CdZn6O7 in Imm2, +2.4% biaxial strain in the (010) plane; PBEsol; energy relative to the unstrained cell: 8.324 meV/atom; mean in-plane stress, positive in tension: 4.679 GPa
4H-SiC, -2% uniaxial strain along [11-20]; MACE-MPA-0 (machine-learned potential) (remark: without LO-TO splitting); top optical phonon: 883 cm-1; vs lab value: unstrained SiC (3C (zinc blende), F-43m): highest zone-centre phonon 797.5 cm⁻¹ (292 K, FTIR reflectance)
cubic ZrPtGe in P4̄3m; PET-MAD-S 1.6 (machine-learned potential); volume: 20.6 Å³/atom; vs lab value: ZrPtGe (Pnma): volume 16.91 Å³/atom (295 K, diffraction)
LiNbO3-type ZnGeO₃ in R3c, -1% biaxial strain in the (10-10) plane; PET-OMat-S+D3(BJ) (machine-learned potential); volume: 9.6 Å³/atom
CsNaMgSe2 in P-4m2; LDA (remark: without LO-TO splitting); top optical phonon: 263 cm-1
PtTe₂, isolated sheet; PBE; electron affinity: 4.03 eV
3R-LaCuO₂; HSE06; calculated smallest direct gap: 4.066 eV
rhombohedral SiSn in R3m, -0.75% uniaxial strain along [11-20]; LAK; calculated band gap: 0.00 eV
hexagonal LaAg₂ in P6/mmm; PBE; density of states within about 0.2 eV of the Fermi level: 0.901 states/eV per atom; mean Fermi velocity: 4.114 10⁵ m/s
tetragonal YbNi₂SiGe in I4mm; PBE; lattice constant a: 4.028 Å; lattice constant c: 9.725 Å; density: 8.233 g/cm³; mean distance to the nearest neighbour: 2.466 Å; shortest distance from Si to its first shell of neighbours: 2.286 Å; longest distance from Si to its first shell of neighbours: 2.524 Å
tetragonal CdCuO₂ in P4̄m2; LDA; elastic constant C13: 90.80 GPa; elastic constant C33: 137.5 GPa; elastic constant C44: 19.36 GPa; Poisson's ratio (Hill average): 0.391; longitudinal speed of sound in a polycrystal: 5.104 km/s; transverse speed of sound in a polycrystal: 2.158 km/s
trigonal GaB₅N₅P in P3m1; LDA (remark: doubtful: it includes the strain energy of another functional's geometry); energy of formation: -0.57 eV/atom
cubic Si in Pm3̄m; r²SCAN+D4; density of states within about 0.2 eV of the Fermi level: 0.398 states/eV per atom; mean Fermi velocity: 13.80 10⁵ m/s; shear modulus (Hill average): 31.99 GPa; Young's modulus (Hill average): 87.30 GPa; elastic constant C11: 199.5 GPa; elastic constant C12: 61.06 GPa; vs lab value: Si (Fd-3m): shear modulus 67 GPa (polycrystal, 298 K); Si (diamond, Fd-3m): Young's modulus 169 GPa (298 K, in the (111) plane)
ZrHfO4 in Pmmn; revTPSS (remark: doubtful); hole mass (harmonic mean over directions): 1.552 m_e
orthorhombic PbMoO₅ in Amm2, on the lattice of SnMoO5; PBE (remark: doubtful); density of states within about 0.2 eV of the Fermi level: 0.062 states/eV per atom
Bi₄Se₃S₃, isolated sheet; HSE06@PBE; calculated band gap: 1.55 eV